Task: estimate the HSE06 result for Rb2CuVS4 (Fddd, No. 70).
Answer: computed bandgap energy 2.3 eV

Task: estimate the HSE06 result for ordered RbMg0.5Cd0.5As (P-4m2, No. 115).
Answer: computed bandgap energy 1.2 eV

Q: What does HSE06 give for In4SnTe7 (Pmn21, No. 31)?
A: The computed bandgap energy is 1.5 eV.

Task: estimate the HSE06 result for BaSrBiFeO6 (F-43m).
Answer: computed bandgap energy 1.3 eV

Q: What does HSE06 give for AuSnPSe3 (P-1)?
A: The computed bandgap energy is 1.1 eV.

When CsSn0.5Ge0.5I3 (alloy, R3m) is measured, the band gap is 1.5 eV (film, optical absorption).
Task: estimate the r2SCAN+rVV10 result for ordered CsSn0.5Ge0.5I3 (Fm-3m, No. 225).
Answer: computed bandgap energy 0.4 eV

Task: estimate the HSE06 result for Na4MoO5 (P-1).
Answer: computed bandgap energy 4.4 eV

Task: estimate the r2SCAN+rVV10 result for C9H8N2 (Pc, No. 7).
Answer: computed bandgap energy 3.4 eV

Task: estimate the r2SCAN+U result for SrCo2Fe(PO4)3 (Imma, No. 74).
Answer: computed bandgap energy 1.8 eV

Q: What does HSE06 give for Rb2SrCl4 (Pbam, No. 55)?
A: The computed bandgap energy is 6.3 eV.

Q: What does r2SCAN give for Ta3Cr8In (P3m1, No. 156)?
A: The computed bandgap energy is 0.0 eV.

Q: What does HSE06 give for Cs2CdF5 (P4/mmm)?
A: The computed bandgap energy is 0.8 eV.

Task: estimate the r2SCAN+rVV10 result for AgMn2Te4 (Fd-3m, No. 227).
Answer: computed bandgap energy 0.0 eV

Task: estimate the r2SCAN result for Sc4ZrAg3 (P4/mmm, No. 123).
Answer: computed bandgap energy 0.0 eV

Task: estimate the HSE06 result for C16H11Cl2CuN3O2 (P-1, No. 2).
Answer: computed bandgap energy 3.3 eV

Q: What does HSE06 give for Co2Ti3Sb(PO4)6 (P1, No. 1)?
A: The computed bandgap energy is 1.6 eV.

Task: estimate the HSE06 result for BaPuO3 (Pm-3m).
Answer: computed bandgap energy 3.5 eV

Task: estimate the HSE06 result for Cs2TiTeS2 (Cmcm, No. 63).
Answer: computed bandgap energy 1.8 eV

Task: estimate the HSE06 result for YCrTiO5 (Pbam, No. 55).
Answer: computed bandgap energy 4.0 eV

Q: What does r2SCAN give for Na2Pt3Ga (R-3m, No. 166)?
A: The computed bandgap energy is 0.0 eV.

Task: estimate the r2SCAN+rVV10 result for K2Ce2SnSe6 (C2/m, No. 12).
Answer: computed bandgap energy 0.5 eV

Task: estimate the HSE06 result for C18H14MnN8O4 (P-1).
Answer: computed bandgap energy 3.6 eV

Q: What does HSE06 give for Fr2CoF6 (Fm-3m, No. 225)?
A: The computed bandgap energy is 3.7 eV.

Task: estimate the r2SCAN result for Y2Cu2Sn (Immm).
Answer: computed bandgap energy 0.0 eV

Q: What does HSE06 give for ScGaCr2O6 (R3, No. 146)?
A: The computed bandgap energy is 4.3 eV.

Q: What does r2SCAN+rVV10 give for CaYAgTe2Se (Cmcm, No. 63)?
A: The computed bandgap energy is 1.1 eV.

Task: estimate the HSE06 result for Mg2(PO4)Cl (Pna21, No. 33).
Answer: computed bandgap energy 6.9 eV

Task: estimate the HSE06 result for EuTa6O16 (Amm2, No. 38).
Answer: computed bandgap energy 1.0 eV

Task: estimate the HSE06 result for Ca5MnO6 (C2/m).
Answer: computed bandgap energy 4.4 eV

Q: What does r2SCAN give for Dy3Al2 (P42/mnm) (remark: 4f levels left out)?
A: The computed bandgap energy is 0.0 eV.

Q: What does HSE06 give for V4(P4O13)(PO4)(P2O7) (P-1)?
A: The computed bandgap energy is 1.5 eV.

Q: What does HSE06 give for AcSc(PO4)2 (P-3m1, No. 164)?
A: The computed bandgap energy is 6.0 eV.